First-principles data

Formula, Symmetry, Functional, Remark, Result, observed
Eu3Lu4O9, C2/m, r2SCAN meta-GGA, the magnetic order is undecided, net magnetic moment μ 0.00 μB per atom, -
SnMo4S8, F-43m, r2SCAN meta-GGA, -, volume per atom 18.8 Å³/atom, -
LiMn4AlAs4, I-42m, r2SCAN meta-GGA, -, largest local moment 3.96 μB; spontaneous magnetization 0.00 T; energy by which FM order is favored over the best competing order -464 meV per magnetic atom, -
potassium tetrabromopalladate(II), P4/mmm, DD-r2SCANH with spin-orbit coupling, -, Eg^dir − Eg (DD-r2SCANH) 0.00 eV, -
double perovskite Sr2CdTeO6, -, DD-r2SCANH with spin-orbit coupling, -, calculated bandgap energy 4.77 eV, "band gap = 3.8 eV (powder, diffuse reflectance)"
Ba2AuCl2F3, Cmme, HSE06 hybrid DFT, -, calculated bandgap energy 3.50 eV, -
TlFeSe2, C2/m, r2SCAN meta-GGA, -, net magnetic moment μ 0.00 μB per atom, -
AgSbI4, P2/m, r2SCAN+rVV10, -, heat of formation -0.30 eV/atom, -
strontium tungstate, Cmcm, r2SCAN meta-GGA, -, volume per atom 16.7 Å³/atom, -
CaPb2F6, I4/mmm, r2SCAN meta-GGA, -, mass per unit volume 6.56 g/cm³; formation energy with respect to competing phases 20 meV per atom; cohesive energy Ec 4.54 eV/atom, -
RbMo3O8, P-3m1, r2SCAN meta-GGA, -, heat of formation -2.14 eV/atom, -
ilmenite-type MgSnO3, R-3, r2SCAN meta-GGA, -, calculated bandgap energy 3.54 eV, "MgSnO3 (phase not stated): optical gap = 3.38 eV (film, direct allowed, spray-deposited from 1:1 Mg:Sn solution, annealed at 500 C, Tauc plot)"
HoFe4Ge2, Pnnm, DFT (PBE), 4f moments left out, net magnetic moment μ 0.00 μB per atom, -
zinc arsenide, I-42d, HSE06 with spin-orbit coupling, -, "Eg,dir − Eg (HSE06+SOC) 0.89 eV; Eg(HSE06) − Eg(HSE06+SOC) 0.10 eV", -
molybdenum pentoxide, C2/c, r2SCAN+U, -, volume per atom 15.1 Å³/atom, -
CuPt-ordered Ga2SbAs, R3m, DFT (PBE), -, volume per atom 26.9 Å³/atom, -